DFT results

[r2SCAN+rVV10] C6H5ClN4 [P2_1/c]: heat of formation = 0.01 eV atom⁻¹
[r2SCAN+rVV10] ruthenium diselenide [C2/m]: heat of formation = -0.41 eV atom⁻¹ [experimental value: RuSe2 (Pa-3): formation enthalpy -160 kJ/mol (at 298 K, from decomposition pressures)]
[r²SCAN] Np2Co2In [P4/mbm]: heat of formation = -0.12 eV atom⁻¹
[r2SCAN+rVV10] ReSe2Cl12 [Fdd2]: heat of formation = -0.67 eV atom⁻¹
[r2SCAN+rVV10] C20H6F10N2 [P-1]: heat of formation = -0.45 eV atom⁻¹
[r2SCAN+rVV10] EuInBr3 [Cmcm]: heat of formation = -1.66 eV atom⁻¹
[r2SCAN+rVV10] NaTlCa2Cl6 [R3]: heat of formation = -2.33 eV atom⁻¹
[r²SCAN] Sc4Mg3 [I4/mmm]: heat of formation = -0.04 eV atom⁻¹
[r²SCAN] TiNb2B6 [P6/mmm]: heat of formation = -0.89 eV atom⁻¹
[r²SCAN] NiPdCuSn [F-43m]: heat of formation = -0.20 eV atom⁻¹
[r²SCAN] Na2NpMoO6 [P2_1/c]: heat of formation = -2.54 eV atom⁻¹
[r²SCAN] Th2Cu4GaSi3 [P-4m2]: heat of formation = -0.57 eV atom⁻¹
[r²SCAN] CrFe5Al2 [I4/mmm]: heat of formation = 0.00 eV atom⁻¹
[r2SCAN+rVV10] Cs3SbO3 [P2_13]: heat of formation = -1.71 eV atom⁻¹
[r²SCAN] Mg5GaAl2 [Cmcm]: heat of formation = 0.02 eV atom⁻¹
[r²SCAN] Mg12InSn3 [P4/mmm]: heat of formation = -0.13 eV atom⁻¹
[r2SCAN+U] Ag3NiPd3O8 [C2/m]: heat of formation = -0.52 eV atom⁻¹
[r²SCAN] Zr2TiNiPd3As4 [Pm]: heat of formation = -0.85 eV atom⁻¹
[r²SCAN] CaAgAlF6 [P-31c]: heat of formation = -3.35 eV atom⁻¹
[r²SCAN] AgGa14Al [P4/mmm]: heat of formation = 0.13 eV atom⁻¹
[r²SCAN] Mn6FeRu5 [Immm]: heat of formation = -0.09 eV atom⁻¹
[r2SCAN+rVV10] TlSrInCl6 [P-31c]: heat of formation = -1.86 eV atom⁻¹
[r2SCAN+rVV10] Ca2CdCl6 [C2/m]: heat of formation = -2.32 eV atom⁻¹
[r2SCAN+rVV10] La4AuSe3 [P2/c]: heat of formation = -1.89 eV atom⁻¹
[r²SCAN] Sc5Co4Au [P4/mmm]: heat of formation = -0.42 eV atom⁻¹
[r²SCAN] YMg2Pt4Al [R-3m]: heat of formation = -1.02 eV atom⁻¹
[r²SCAN] CeMgGeH [P4/nmm]: heat of formation = -0.71 eV atom⁻¹
[r²SCAN] NbPd12Zn3 [P4/mmm]: heat of formation = -0.37 eV atom⁻¹
[r²SCAN] LaSbO2Se [Cmcm]: heat of formation = -2.25 eV atom⁻¹
[r²SCAN] Zr3NiIr2ZnIn2 [Amm2]: heat of formation = -0.69 eV atom⁻¹
[r2SCAN+rVV10] Ba2CuZn [P6_3/mmc]: heat of formation = -0.10 eV atom⁻¹
[r2SCAN+rVV10] RbInPo2 [I4/mcm]: heat of formation = -0.72 eV atom⁻¹